Q: What does PBE+D3(BJ) give for BiSbTe3 (R3m) (R3m order with 50% unlike pairs) (remark: doubtful: the gap is so narrow that the bands may be crossed or inverted)?
A: The calculated bandgap energy is 0.1 eV.

Task: estimate the AM05 result for CCr2N (R-3m) (AFM, alternating (11-20) planes).
Answer: net magnetization 0.0 Bohr magnetons per atom

Task: estimate the DFT (PBE) result for Cu2TlTe2 (I4/mmm) (at 1 GPa).
Answer: volume 25 Å³/atom

Task: estimate the GW (G0W0@PBE) result for S2Se2SnZr (P3m1) (uniaxially strained by +2% along [1-100]).
Answer: calculated minimum direct energy gap 1.739 eV

Task: estimate the MACE-MPA-0 (machine-learned potential) result for Ge3Pd4Si (I4mm) (uniaxially strained by -1.6% along [100]).
Answer: volume 15 Å³/atom

Q: What does vdW-DF-cx give for O6PbSnSrTi (F-43m)?
A: The calculated bandgap energy is 2.8 eV.

Task: estimate the MEAM (force field) result for PtNi5 (Cmmm) (+1% uniaxial strain along [001]).
Answer: total energy per atom referenced to zero strain 0.451 meV atom⁻¹ and stress along the uniaxial loading direction (positive for tension) 1.239 GPa

Task: estimate the DFT (PBEsol) result for AgBr2F3Na4 (Immm).
Answer: volume 18 Å³/atom

Task: estimate the B3LYP result for manganese tin tantalum oxide (MnSnTa2O8) (C2/m).
Answer: calculated bandgap energy 3.3 eV

Q: What does DFT (PBEsol) give for zinc-blende beryllium sulphide (F-43m)?
A: The average ε∞ is 5.386, the orientationally averaged refractive index in the long-wavelength limit is 2.321 and the optical birefringence (extraordinary minus ordinary) is 0.000.

Q: What does DFT (PBEsol) give for hafnium cobalt ruthenium boride (Hf3CoRu2B3) (Amm2) (under biaxial strain of +1% in the (100) plane)?
A: The total energy per atom referenced to zero strain is 3.521 meV atom⁻¹ and the mean in-plane normal stress in the tension-positive convention is 4.616 GPa.

Q: What does PBE+U give for K3Co2F9 (P63/mmc)?
A: The lattice parameter a is 5.916 angstrom and the unit-cell edge length c is 14.21 angstrom.

Q: What does SevenNet-l3i5+D3(BJ) (machine-learned potential) give for yttrium tantalum niobium oxide (Y6TaNbO14) (C2/m) (under biaxial strain of -0.75% in the (010) plane)?
A: The volume is 13 Å³/atom.

Task: estimate the DFT (PBE) result for YF3 (Pm-3m) (remark: doubtful; without LO-TO splitting).
Answer: highest phonon wavenumber at q = 0 (without LO–TO splitting) 406 cm^-1
As measured, YF3 (Pnma) has a highest zone-centre phonon of 514 cm⁻¹ (295 K, polarized Raman).

Task: estimate the DFT (PBE) result for barium titanium tin oxide (Ba2TiSnO6) (P4/mmm) (under biaxial strain of +1% in the (001) plane).
Answer: calculated minimum direct energy gap 2.102 eV

Q: What does DFT (r2SCAN) give for CGe4PbSi4 (R3m)?
A: The formation energy per atom is 0.4 eV atom⁻¹.

Task: estimate the DFT (r2SCAN) result for CaPd2Ge2 (I4/mmm) (-1.5% biaxial strain in the (001) plane).
Answer: average DOS within approximately ±0.2 eV of the Fermi level 0.507 states/eV per atom and mean in-plane normal stress in the tension-positive convention -1.664 GPa

Task: estimate the DFT (PBE) result for CSiSnTa (Pmm2) (at 10 GPa).
Answer: lattice parameter a 2.930 angstrom, cell length b 2.975 angstrom, unit-cell edge length c 7.281 angstrom, crystallographic density Dx 8.891 g cm⁻³, mean nearest-neighbour (NN) spacing 2.113 angstrom and shortest Ta–neighbor distance in the first coordination shell 2.649 angstrom

Task: estimate the vdW-DF-C09 result for strontium silver copper oxide (Sr4AgCuO8) (C2/m) (ε_biax = -4.5% in the (001) plane, all other strains zero) (remark: doubtful).
Answer: average DOS within approximately ±0.4 eV of the Fermi level 0.291 states/eV per atom

Q: What does PBEsol+U give for MnSbO3 (C2/c) (spins ferromagnetic)?
A: The volume is 12 Å³/atom.

Q: What does PET-OMat-S (machine-learned potential) give for titanium platinum cobalt silicide (TiPt2CoSi4) (Pm)?
A: The volume is 15 Å³/atom.

Q: What does DFT (PBE) give for cubic perovskite YAlO3 (Pm-3m)?
A: The volume is 10 Å³/atom.
As measured, YAlO3 (P63/mmc) has a volume of 12.34 Å³/atom (diffraction).

Task: estimate the RPBE result for titanium molybdenum nitride (TiMoN) (I-4m2) (uniaxially strained by -1% along [001]).
Answer: average DOS within approximately ±0.2 eV of the Fermi level 0.531 states/eV per atom

Q: What does MACE-MPA-0 (machine-learned potential) give for CoCu (Pm-3m)?
A: The formation energy per atom is 0.3 eV atom⁻¹.